Within r²SCAN, Ga$_3$Rh$_6$Zr$_2$Hf (#71) (pressure: 7.5 GPa) is found to have a theoretical band gap of 0.00 eV.

TaNa$_3$Se$_4$ (#121) (pressure: 3 GPa) was studied in WC, where its theoretical band gap equals 2.18 eV.

Within PBEsol, In$_2$Pd (#225) is found to have a lowest optical phonon frequency at Γ (imaginary shown as negative) of 130.9 cm-1, an electron-phonon mass enhancement parameter λ of 0.332 and a mean free path l$_e$ of conduction electrons at 300 K of 16.27 nm.

Cd4SSe2Te (P4/mmm) was studied in SevenNet-l3i5 (machine-learned potential), where its single-crystal elastic constant C44 equals 23.48 GPa, its Poisson's ratio (Hill) equals 0.316, its polycrystalline longitudinal elastic wave velocity v$_l$ equals 3.774 km s⁻¹, its transverse wave speed c$_T$ in a polycrystalline solid equals 1.959 km s⁻¹ and its elastic-constant Debye temperature T$_D$ equals 224.9 K.

Within HSE06, baddeleyite-type NbNO (#14) (biaxially strained by +1.5% in the (010) plane, cell otherwise fixed) is found to have a theoretical band gap of 2.92 eV. Experiment gives NbNO (P21/c) a band gap of 2.1 eV (film).

Within HSE06, SnSi$_3$Ge$_3$C (#8) is found to have an E$_f$ of 0.32 eV/atom.

Pb$_5$Mg (#189) was studied in SevenNet-0 (machine-learned potential), where its lowest optical phonon frequency at Γ (imaginary shown as negative) equals 22.66 cm-1.

Within r²SCAN, In2GaP2Sb (I-4m2) (at 1 GPa) is found to have a volume of 26.2 Å^3/atom.

Sc$_2$SrO$_4$ (#40) was studied in r²SCAN+SOC, where its volume equals 17.0 Å^3/atom.

Within GW (G₀W₀@HSE06), chalcopyrite MgSiN$_2$ (#122) (pressure: 10 GPa) is found to have a theoretical minimum direct band gap of 5.460 eV. As measured, MgSiN2 (Pna21) has a smallest direct gap of 6.35 eV (film, optical transmittance).

HgRuSrH$_6$ (#160) was studied in PBE0, where its bulk modulus equals 43 GPa.

In3GaAlSb5 (R3m) was studied in r²SCAN (remark: without LO-TO splitting), where its highest phonon wavenumber at q = 0 (without LO–TO splitting) equals 314 cm-1.

SnSr$_2$S$_4$ (#40) was studied in r²SCAN, where its E$_f$ equals -1.65 eV/atom.

Within optB86b-vdW, AuV (#123) (constrained to the VPt lattice) is found to have an electronic DOS in a window of about ±0.2 eV centered on the Fermi energy of 1.258 states/eV per atom, a Fermi-surface average of v$_F$ of 3.428 10⁵ m/s, an unscreened plasma energy averaged over polarisation directions of 6.000 eV, an ab-plane unscreened plasma frequency of 6.379 eV, a free-carrier plasma energy in the c direction of 5.161 eV and a bulk resistivity × MFP, directional mean of 5.663 10⁻¹⁶ Ω m².

Sn$_2$HfBa$_3$O$_9$ (#164) was studied in PBEsol, where its single-crystal elastic constant C44 equals 102.0 GPa, its Poisson's ratio (Hill) equals 0.243, its polycrystalline longitudinal elastic wave velocity v$_l$ equals 6.181 km s⁻¹, its transverse wave speed c$_T$ in a polycrystalline solid equals 3.601 km s⁻¹ and its elastic-constant Debye temperature T$_D$ equals 492.4 K.

Within HSE06, Co$_2$RhTi$_3$ (#123) (remark: doubtful) is found to have a volume of 14.0 Å^3/atom.